{"compound": "CaGeO3", "space_group": "I4/mcm", "method": "SCAN", "remark": "doubtful: it includes the strain energy of another functional's geometry", "formation enthalpy [eV atom⁻¹]": -2.5, "measured": "CaGeO3 (P-1): formation enthalpy -1280 kJ/mol (298 K, thermochemical tables)"}
{"compound": "Ta2NbAl2", "space_group": "P4/mbm", "method": "TM", "remark": "doubtful: it includes the strain energy of another functional's geometry", "formation enthalpy [eV atom⁻¹]": -0.2}
{"compound": "tetragonal Al₂CO", "space_group": "I4̄2d", "method": "rVV10", "remark": "doubtful: it includes the strain energy of another functional's geometry", "formation enthalpy [eV atom⁻¹]": -1.4}
{"compound": "hexagonal Sc₃CoAl₃Sn₂", "space_group": "P6̄2m", "method": "r2SCAN+rVV10", "formation enthalpy [eV atom⁻¹]": -0.6}
{"compound": "monoclinic ZrTiV₂Mo₄N₈", "space_group": "C2/m", "method": "HSE06", "formation enthalpy [eV atom⁻¹]": -0.8}
{"compound": "Fe7Ir", "space_group": "I4/mmm", "method": "BEEF-vdW", "remark": "doubtful: it includes the strain energy of another functional's geometry", "formation enthalpy [eV atom⁻¹]": 0.0}
{"compound": "cubic Nb₄Mn₄Ru₄Al₃Ga", "space_group": "P4̄3m", "method": "PBEsol", "formation enthalpy [eV atom⁻¹]": -0.4}
{"compound": "Sn2SiTeSe2S", "space_group": "Cm", "method": "WC", "remark": "doubtful: it includes the strain energy of another functional's geometry", "formation enthalpy [eV atom⁻¹]": -0.3}
{"compound": "hexagonal CaZnPb", "space_group": "P6₃mc", "method": "PET-OMAD-S (machine-learned potential)", "formation enthalpy [eV atom⁻¹]": -0.4}
{"compound": "tetragonal MgCd₂Hg₂Se₅", "space_group": "I4̄m2", "method": "r2SCAN", "formation enthalpy [eV atom⁻¹]": -0.7}
{"compound": "orthorhombic Hf₂ZrTiN₂", "space_group": "Amm2", "method": "r2SCAN+SOC", "remark": "doubtful: it includes the strain energy of another functional's geometry", "formation enthalpy [eV atom⁻¹]": -1.4}
{"compound": "trigonal ZrRh₃Zn₂", "space_group": "P3̄m1", "method": "r2SCAN+SOC", "remark": "doubtful: it includes the strain energy of another functional's geometry", "formation enthalpy [eV atom⁻¹]": -0.7}